Computed values

Sn₆AuNi₅ (R-3); r2SCAN+rVV10; volume per atom 18 Å³/atom
mercury(II) selenide (Cmc2₁); Stillinger-Weber (force field); volume per atom 28 Å³/atom; vs expt.: HgSe (F-43m): volume = 28.07 Å³/atom (diffraction)